Calculated properties

Formula & Symmetry & System & Method & Remark & Result & measured \\
\hline
Y8SiAs4S3 & R-3m, No. 166 & - & r2SCAN meta-GGA & - & lattice parameter a 8.107 Å; c lattice constant 19.81 Å & - \\
Bi5SbS3Te6 & - & selenium dopant on a tellurium site (site 2 of 6) in a sheet, site fraction 1/12 & DFT (PBEsol) & - & lattice parameter a 4.190 Å; lattice parameter b 11.12 Å; out-of-plane distance between the outermost atoms 7.599 Å; average of the 6 shortest interatomic distances from the doping site 3.079 Å; relative variation of the area per atom -0.638 % & - \\
tetragonal rutile stannic oxide & - & ruthenium dopant on a tin site, site fraction 1/8 & r2SCAN meta-GGA & - & lattice parameter a 4.727 Å; c lattice constant 3.199 Å; average of the 6 shortest interatomic distances from the doping site 2.007 Å; ΔV/V (per-atom volumes) -1.400 % & - \\
MnAu5In & P4/mmm, No. 123 & gallium dopant on an indium site, site fraction 1/4 & r2SCAN meta-GGA & - & lattice parameter a 4.043 Å; c lattice constant 8.062 Å; average of the 8 shortest interatomic distances from the doping site 2.756 Å; ΔV/V (per-atom volumes) -1.340 % & - \\
Hf3TiN4 & Cmmm & Zr substituting for Hf (site 2 of 2), 8.33% Zr & r2SCAN meta-GGA & - & lattice parameter a 6.303 Å; lattice parameter b 8.924 Å; c lattice constant 3.158 Å; average of the 6 shortest interatomic distances from the doping site 2.288 Å; ΔV/V (per-atom volumes) 0.254 % & - \\
FeCoZn & I4mm, No. 107 & - & r2SCAN meta-GGA & - & lattice parameter a 2.946 Å; c lattice constant 8.362 Å; crystallographic density D_x 8.246 g cm⁻³; mean distance to the closest neighbouring atom 2.452 Å; shortest interatomic distance 2.408 Å & - \\
antiferroelectric sodium cyanide & - & phosphorus dopant on a nitrogen site, site fraction 1/16 & r2SCAN meta-GGA & - & lattice parameter a 3.681 Å; lattice parameter b 5.477 Å; c lattice constant 4.836 Å; mean separation between the doped site and its nearest neighbour (NN) 1.580 Å; ΔV/V (per-atom volumes) 3.295 % & - \\
Sc4CSe3 & Cmmm, No. 65 & molybdenum dopant on a scandium site (12-fold site), site fraction 1/16 & r2SCAN meta-GGA & - & lattice parameter a 7.575 Å; lattice parameter b 10.62 Å; c lattice constant 3.636 Å; mean separation between the doped site and its nearest neighbour (NN) 2.183 Å; ΔV/V (per-atom volumes) -0.942 % & - \\
Hf3TaNb3C7 & Cm & - & r2SCAN meta-GGA & - & lattice parameter a 5.563 Å; lattice parameter b 3.212 Å; c lattice constant 18.45 Å & - \\
Sn2Ge3 & C2/c, No. 15 & bismuth dopant on a tin site (next to 4 Ge), site fraction 1/12 & r2SCAN meta-GGA & - & lattice parameter a 6.070 Å; lattice parameter b 30.47 Å; c lattice constant 4.294 Å; average of the 4 shortest interatomic distances from the doping site 2.760 Å; ΔV/V (per-atom volumes) 1.608 % & - \\
RuCu3Al6 & P3m1, No. 156 & cadmium dopant on an aluminum site (site 1 of 6), site fraction 1/18 & r2SCAN meta-GGA & - & lattice parameter a 4.127 Å; c lattice constant 10.19 Å; average of the 11 shortest interatomic distances from the doping site 2.808 Å; ΔV/V (per-atom volumes) 1.379 % & - \\
Ge5Si2C & Pm, No. 6 & aluminum dopant on a germanium site (site 4 of 5), x_Al = 5% & r2SCAN meta-GGA & - & lattice parameter a 6.528 Å; lattice parameter b 3.771 Å; c lattice constant 6.628 Å; average of the 4 shortest interatomic distances from the doping site 2.413 Å; ΔV/V (per-atom volumes) 0.222 % & - \\
U2PN2 & P-3m1, No. 164 & selenium dopant on a phosphorus site, site fraction 1/6 & DFT (PBEsol) & - & lattice parameter a 3.744 Å; c lattice constant 6.454 Å; average of the 6 shortest interatomic distances from the doping site 2.864 Å; ΔV/V (per-atom volumes) 0.983 % & - \\
MgCd3S3Se & Pm, No. 6 & iodine dopant on a sulfur site (site 3 of 3), site fraction 1/12 & r2SCAN meta-GGA & - & lattice parameter a 6.859 Å; lattice parameter b 4.214 Å; c lattice constant 7.329 Å; average of the 4 shortest interatomic distances from the doping site 3.001 Å; ΔV/V (per-atom volumes) 3.802 % & - \\
Pd2AuCuSn4 & - & slab model of the (10-10) surface, thickness ≈ 11 Å & DFT (PBEsol) & - & lattice parameter a 4.121 Å; lattice parameter b 10.85 Å; mean distance to the closest neighbouring atom 2.661 Å; out-of-plane distance between the outermost atoms 9.335 Å & - \\
Co2AgS4 & I4_1/amd, No. 141 & - & DFT (PBEsol) & - & lattice parameter a 6.784 Å; c lattice constant 9.591 Å & - \\
NbCl3Br & C2/m, No. 12 & - & r2SCAN+D3(BJ) & - & lattice parameter a 12.09 Å; lattice parameter b 6.920 Å; c lattice constant 8.222 Å & - \\
seligmannite (CuPbAsS3) & - & - & r2SCAN meta-GGA & - & lattice parameter a 7.613 Å; lattice parameter b 8.148 Å; c lattice constant 8.953 Å & a = 7.636, b = 8.081, c = 8.747 Å (diffraction, on the paper's own axes) \\
PtPd9Zn2 & P4/mmm, No. 123 & - & r2SCAN meta-GGA & - & lattice parameter a 3.877 Å; c lattice constant 11.71 Å & - \\
Hf4CN3 & C2/m, No. 12 & - & r2SCAN meta-GGA & - & lattice parameter a 5.584 Å; lattice parameter b 3.224 Å; c lattice constant 21.10 Å & - \\
Fe5CoAl6 & Cmmm, No. 65 & - & r2SCAN meta-GGA & - & lattice parameter a 4.047 Å; lattice parameter b 12.04 Å; c lattice constant 5.851 Å; crystallographic density D_x 5.826 g cm⁻³; mean distance to the closest neighbouring atom 2.432 Å; avg. distance from Fe to its 8 NNs 2.504 Å & - \\
MgSiPAs & I2_12_12_1, No. 24 & - & HSE06 hybrid DFT & - & lattice parameter a 5.769 Å; lattice parameter b 5.846 Å; c lattice constant 10.42 Å; crystallographic density D_x 2.991 g cm⁻³; mean distance to the closest neighbouring atom 2.355 Å; avg. distance from Si to its 4 NNs 2.301 Å & - \\
h-tungsten(VI) oxide & P6/mmm, No. 191 & manganese dopant on a tungsten site, x_Mn = 16.7% & r2SCAN meta-GGA & - & lattice parameter a 7.343 Å; c lattice constant 3.782 Å; average of the 6 shortest interatomic distances from the doping site 1.869 Å; ΔV/V (per-atom volumes) -1.770 % & - \\
La2Ir4GeAs3 & P-4m2, No. 115 & tin dopant on a germanium site, site fraction 1/4 & r2SCAN meta-GGA & - & lattice parameter a 4.287 Å; c lattice constant 10.23 Å; average of the 4 shortest interatomic distances from the doping site 2.580 Å; ΔV/V (per-atom volumes) 0.975 % & - \\
LiNbO3-type ZnGeO3 & R3c & Ni substituting for Zn, 1 in 8 & r2SCAN meta-GGA & - & lattice parameter a 5.011 Å; c lattice constant 13.07 Å; average of the 3 shortest interatomic distances from the doping site 2.026 Å; ΔV/V (per-atom volumes) -0.024 % & - \\
FeCo3Ni3 & P6_3/m, No. 176 & - & r2SCAN meta-GGA & - & lattice parameter a 6.562 Å; c lattice constant 4.026 Å; crystallographic density D_x 9.043 g cm⁻³; mean distance to the closest neighbouring atom 2.453 Å; shortest interatomic distance 2.436 Å & - \\
Hf2Zr2MoC5 & R3m, No. 160 & - & r2SCAN meta-GGA & - & lattice parameter a 3.257 Å; c lattice constant 39.88 Å & - \\
Mg3BN3 & P63/mmc & Pb substituting for Mg (4-fold site), 1 in 18 & r2SCAN meta-GGA & - & lattice parameter a 3.582 Å; c lattice constant 15.97 Å; average of the 4 shortest interatomic distances from the doping site 2.511 Å; ΔV/V (per-atom volumes) 2.874 % & - \\
HfRuCoAl & F-43m & Ga substituting for Al, 1 in 8 & r2SCAN meta-GGA & - & lattice parameter a 6.112 Å; average of the 8 shortest interatomic distances from the doping site 2.658 Å; ΔV/V (per-atom volumes) -0.021 % & - \\
Mn2Hg5 & P4/mbm & - & r2SCAN meta-GGA & - & lattice parameter a 9.910 Å; c lattice constant 3.000 Å; crystallographic density D_x 12.55 g cm⁻³; mean distance to the closest neighbouring atom 2.945 Å; shortest interatomic distance 2.935 Å & a = 9.758, c = 2.998 Å (diffraction), density = 12.85 g/cm³ (Mn2Hg5 type) \\
tantalum arsenide & I4_1md, No. 109 & - & r2SCAN meta-GGA & - & lattice parameter a 3.441 Å; c lattice constant 11.73 Å & a = 3.435, c = 11.641 Å (body-centered tetragonal) \\
zinc blende gallium antimonide & F-43m, No. 216 & silver dopant on a gallium site, x_Ag = 6.25% & r2SCAN meta-GGA & doubtful: the k-mesh, or the interpolation on it, may be too coarse & lattice parameter a 6.132 Å; average of the 4 shortest interatomic distances from the doping site 2.666 Å; ΔV/V (per-atom volumes) -0.007 % & - \\